15R-SiC (R3m), +0.8% uniaxial strain parallel to [11-20] by r2SCAN meta-GGA -> atomic volume 10.4 Å3/atom; vs measured: unstrained SiC (P3m1): volume = 10.33 Å³/atom (diffraction)
monoclinic PdPt7Ge2 (Cm) by DFT-LDA (remark: doubtful) -> DOS within ~0.2 eV of E_F 0.580 states/eV per atom
rhombohedral AgInSn (R-3m) by PET-OMAD-S (machine-learned potential) -> ΔH_f 0.04 eV per atom
monoclinic SrCaPt2Ga (C2) by HSE06 hybrid DFT -> DOS within ~0.4 eV of E_F 0.332 states/eV per atom, highest Γ-point phonon frequency of the simulation cell 218.7 cm-1
tetragonal LiCu2AsS4 (I-42m) by DFT (PBEsol) -> hole conductivity effective mass (directional harmonic mean) 0.367 m₀, Hill shear modulus 25.31 GPa, VRH Young's modulus 67.07 GPa, elastic tensor component C11 83.67 GPa, elastic tensor component C12 51.50 GPa
tetragonal NaGaO2 (I-42d) by PET-OMat-S (machine-learned potential) -> atomic volume 13.5 Å3/atom; vs measured: NaGaO2 (Pna21): volume = 13.12 Å³/atom (diffraction)
CaLaIrCu (P3m1) by optPBE-vdW -> atomic volume 25.0 Å3/atom
tetragonal KAg2PS4 (I-42m) by DFT-LDA (remark: doubtful: it includes the strain energy of another functional's geometry) -> ΔH_f -0.53 eV per atom
CuAl2-type FeGe2, -0.8% uniaxial strain parallel to [001] by DFT-LDA -> DOS within ~0.2 eV of E_F 0.541 states/eV per atom, spin polarisation of the electronic states near the Fermi level -25.85 %, largest single-site spin moment (m_max) 1.164 μB, strain energy per atom 0.712 meV per atom, stress along the uniaxial loading direction (positive for tension) -2.223 GPa; vs measured: unstrained FeGe2 (I4/mcm): ordered moment = 1 μB (for Fe, 4.2 K, approximate)
rhombohedral Ag3AuTeSe (R3), (0001)-plane biaxial strain: +1.6%, cell clamped out of plane by DFT (PBEsol) -> frequency of the lowest Γ-point optical mode (negative values denote imaginary frequencies) 46.25 cm-1
cubic Fr2MoAgCl6 (Fm-3m) by optPBE-vdW (remark: without LO-TO splitting) -> top zone-centre optical mode 288 cm-1
orthorhombic tridymite (SiO2) (C2221), -0.8% uniaxial strain parallel to [100] by SCAN+rVV10 -> atomic volume 14.2 Å3/atom; vs measured: unstrained SiO2 (C2221): volume = 15.08 Å³/atom (diffraction)